Computed values

tetragonal Zn$_2$CuTi$_3$ [P4/mmm]; DFT-PBEsol (remark: doubtful: the cell is unstable against strain in DFT); c$_{11}$ 117.9 GPa; c$_{12}$ 136.2 GPa; c$_{13}$ 120.5 GPa; c$_{33}$ 165.9 GPa; c$_{44}$ 99.21 GPa
rhombohedral InCdPSe [R3m], (11-20) facet, 4.2 Å thick; hybrid DFT (HSE06); calculated band gap 2.66 eV
tetragonal Al$_2$Ru$_5$Ta$_2$Ti [P4/mmm], (101) facet, 12.1 Å thick; rev-vdW-DF2 (remark: doubtful: it includes the strain energy of another functional's geometry); E$_{surf}$ 3.18 J m-2
MgC2 [P42/mnm], (100) surface, 11.8 Å film; r2SCAN+rVV10; E$_{surf}$ 1.30 J m-2
TaW3S3Se5 [Pm], neutral Se-on-S antisite (site 1 of 3), 24-atom cell; rVV10; D(E) averaged from about 0.4 eV below to about 0.4 eV above E$_F$ 0.323 states/eV per atom
tetragonal MgGeN$_2$ [I-42d], arsenic-on-nitrogen substitution, 1 in every 20 substituted; hybrid DFT (HSE06) (remark: doubtful: it includes the strain energy of another functional's geometry); energy of substitution 2.92 eV
In$_2$SSe$_2$, arsenic-on-selenium substitution (site 1 of 2) in a sheet, 1 in every 8 substituted; TASK; total spin magnetic moment of the cell 1 μ_B; highest spin moment of any atom 0.454 μ_B
orthorhombic Ni$_5$Pt$_3$ [Cmmm], neutral oxygen interstitial, 32-site supercell, μ_Pt at the Pt-rich limit; optPBE-vdW (remark: doubtful: it includes the strain energy of another functional's geometry); E$_{form}$ 0.69 eV
D019 Fe$_3$Ge, (10-11) facet, 6.0 Å thick; DFT-PBEsol; E$_{surf}$ 2.36 J m-2
tetragonal SnSc$_2$Zr [P4/mmm]; hybrid DFT (HSE06); calculated band gap 0.00 eV
hexagonal AuYbSb [P6$_3$mc]; DFT (r2SCAN); atomic volume 24.1 Å³ per atom; vs experiment: volume 22.87 Å³/atom (diffraction)
trigonal Rh$_9$La$_3$P$_2$ [P-3m1]; HISS; D(E) averaged from about 0.4 eV below to about 0.4 eV above E$_F$ 0.445 states/eV per atom
Y2HfPt3Si4 [P-4m2], Ni substituting for Pt (8-fold site), 1 in 9; hybrid DFT (HSE06); D(E) averaged from about 0.4 eV below to about 0.4 eV above E$_F$ 0.268 states/eV per atom
tetragonal TcSr$_2$O$_4$ [I4/mmm], (001) facet, 6.4 Å thick; HLE17 (remark: doubtful: the run may have ended in a false, metastable or unconverged electronic or spin state); workfunction 3.20 eV
SnHfGe2O7 [C2]; hybrid DFT (HSE06); calculated largest gap near E$_F$ 4.044 eV; calculated energy separation between the highest filled and lowest empty states 4.044 eV
tetragonal AgLiCs$_2$Cl$_4$ [P4mm]; r2SCAN+D3(BJ); E$_{form}$ -1.86 eV/atom